First-principles data

- rhombohedral Li3CaMnN3 (#148): HSE06 net magnetic moment μ 0.00 μB per atom
- orthorhombic MnFe2PdNi8 (#47): r²SCAN net magnetic moment μ 1.30 μB per atom
- hcp Ni (P63/mmc): PBE net magnetic moment μ 0.61 μB per atom; vs expt.: Ni (Fm-3m): saturation moment per atom = 0.616 μB (extrapolated to 0 K)
- cubic V3O4 (#227): MS2 net magnetic moment μ 1.00 μB per atom
- Ni3SeO6 (R3), on the lattice of Ni3TeO6: PBEsol net magnetic moment μ 0.20 μB per atom
- tetragonal Ni3Cu4 (#139), under 4 GPa pressure: r²SCAN net magnetic moment μ 0.16 μB per atom
- cubic KLaFeTaO6 (#216): PW91 (remark: doubtful: the cells may be in different spin or electronic states, so their differences needn't come from the stated change) net magnetic moment μ 0.22 μB per atom
- cubic ScNiSb (#216), at the lattice parameters of LuNiSb: PBE net magnetic moment μ 0.00 μB per atom
- monoclinic Ca4Ni9O17 (#5): PBE+U net magnetic moment μ 0.47 μB per atom
- monoclinic La8Rh3Co2C12 (#12): PBE net magnetic moment μ 0.00 μB per atom
- ilmenite TiFeO3, sheared by +6.75% between the [1-100] and [0001] axes: PBEsol net magnetic moment μ 0.80 μB per atom
- tetragonal V2MnCo (#123): vdW-DF-cx net magnetic moment μ 0.34 μB per atom
- MnFe2CoNi8 (C2/m): PBE net magnetic moment μ 1.26 μB per atom
- tetragonal Ca2TiRuO6 (#87): HSE06 net magnetic moment μ 0.20 μB per atom
- tetragonal VTeF2 (#123): WC (remark: not the ground state) net magnetic moment μ 0.32 μB per atom
- V2S3Se, two-dimensional crystal, in-plane strain: +4%, biaxial: r²SCAN net magnetic moment μ 0.33 μB per atom
- Cr3Si-type V3Ge, at the lattice parameters of V3Si: LDA net magnetic moment μ 0.00 μB per atom
- orthorhombic AgCuMnO3 (#52): PBE+U net magnetic moment μ 0.50 μB per atom
- orthorhombic PbCoSO (#63): PBE net magnetic moment μ 0.75 μB per atom
- NbTi3O8 (C222), +1% biaxial strain in the (001) plane, other dimensions held: PBE net magnetic moment μ 0.04 μB per atom
- Ni20B6Sn3 (Fm-3m), +3% uniaxial strain along [111], other dimensions held: PBEsol (remark: doubtful) net magnetic moment μ 0.00 μB per atom
- Cu3Au-type Pt3Mn: LDA net magnetic moment μ 1.01 μB per atom; vs expt.: net moment = 1.01 μB/atom (give or take 0.08, on a bulk sample)
- orthorhombic TaMnB2 (#38), (010) plane strained biaxially by +1.5%, remaining dimensions unchanged: vdW-DF-C09 net magnetic moment μ 0.44 μB per atom
- orthorhombic Cr2ZrTiN4 (#25), [010] axis strained by +1.5%, remaining dimensions unchanged: PBE net magnetic moment μ 0.55 μB per atom
- tetragonal GdYCo4B4 (#123): PBE+U net magnetic moment μ 0.71 μB per atom
- orthorhombic BaVCrO4 (#59): PBE+U net magnetic moment μ 0.00 μB per atom
- monoclinic CaTiCd4Sb4 (#10), uniaxial [010] strain of +2.4%: PW91 net magnetic moment μ 0.17 μB per atom
- tetragonal HgBa2CoO4 (#123): PBEsol net magnetic moment μ 0.22 μB per atom
- CoPd2Ni (Cm): PBEsol net magnetic moment μ 0.83 μB per atom
- tetragonal Be12V (#139): PBE net magnetic moment μ 0.04 μB per atom
- trigonal Ag6TiCr2F18 (#164): PBE+U net magnetic moment μ 0.15 μB per atom
- tetragonal Co2PdPtCu4 (#99), at the lattice parameters of Co2NiPtCu4: LDA (VWN) net magnetic moment μ 0.46 μB per atom